First-principles data

When rhombohedral Ag₃RbCs₂P₂ in R3̄m is calculated with AMSET without the carriers' screening of phonons (r2SCAN's bands fitted to HSE06's, with spin-orbit coupling), the hole mobility at 600 K (AMSET) is 1 cm²/(V s), the peak thermoelectric power factor (PF) for holes calculated with AMSET at 600 K is 3.5 μW/(cm K²), the Seebeck coefficient calculated with AMSET at 600 K and a hole concentration of 10¹⁹ cm⁻³ is 533 uV/K, the p-type zT_max at 600 K for an assumed κ_lat is 0.20, the AMSET-calculated p-type mobility at 600 K along the axis with the second-highest mobility is 1 cm²/(V s) and the inverse hole lifetime due to polar phonons in the impurity-free crystal at 600 K is 632.5 per ps.

When the (101̄0) facet of rhombohedral Cu₁₅Ca₂Li₂ in R3̄m is calculated with DFT (r2SCAN), the E_surf is 1.40 J m⁻².

When cubic Ti₂Sc₂O₇ in Fd3̄m is calculated with DFT (r2SCAN), the high-frequency dielectric constant ε∞ (r2SCAN) is 5.89.

When monoclinic Sn₃SrTe₄ in Pm (start: r²SCAN, carriers: holes) is calculated with G0W0@r2SCAN, with spin-orbit coupling where it matters, averaged at 300 K, over all directions, the direction-averaged hole mass from G0W0 is 0.35 mₑ.

We ran DFT (r2SCAN) on the (001) facet of Magnéli phase V₄O₇ and found that its E_vac − EF is 4.32 eV.

We ran DFT (r2SCAN) on CuVF6 in P-1 and found that its calculated density is 3.91 g cm⁻³, its energy above the lowest-energy combination of other phases is -28 meV per atom and its cohesive energy Ec is 4.39 eV/atom.

When ScRh2Sn2 in Pmmn is calculated with DFT (r2SCAN), the modulus of elasticity in shear is 57 GPa and the E-modulus is 150 GPa.

As measured, ZnS (phase not stated) has an ionisation energy of 7.5 eV. When the (112̄0) facet of 10H-ZnS is calculated with DFT (r2SCAN), the ionisation energy is 6.35 eV.

In the lab, Al4SiC4 (P63mc) shows a band gap of 2.4 eV (hexagonal, single crystal, UV-Vis-NIR transmittance). We ran r2SCANh on hexagonal Al₄SiC₄ in P6₃mc and found that its theoretical energy band gap is 2.03 eV.

We ran r2SCAN, for the best-conducting or the mean polarisation on NaCl-type YS and found that its energy ħω_pl of the lowest plasma resonance (highest-conductivity or mean polarisation) is 3.06 eV.

When monoclinic Au₂La₅ in C2/c is calculated with DFT (r2SCAN), the bulk modulus K is 37 GPa.

We ran r2SCAN+rVV10 on monoclinic TaKCl₆ in C2/c and found that its bulk modulus K is 17 GPa.

We ran DFT (r2SCAN) on orthorhombic NiMgP in Pnma and found that its modulus of elasticity in shear is 60 GPa and its E-modulus is 156 GPa.

When NiAs-type SnCu is calculated with DFT (r2SCAN), the modulus of elasticity in shear is 42 GPa and the E-modulus is 108 GPa.

When orthorhombic CuGeON in Pmc2₁ is calculated with DFT (r2SCAN), the total magnetic moment per atom is 0.00 μB/atom.

When Mn7C3 (Pnma) is measured, the density is 7.356 g/cm³ (X-ray). We ran DFT (r2SCAN) on orthorhombic Mn₇C₃ in Pnma and found that its calculated density is 6.83 g cm⁻³, its energy above the lowest-energy combination of other phases is 86 meV per atom, its cohesive energy Ec is 4.54 eV/atom and its DOS at the Fermi level is 0.51 per eV per atom.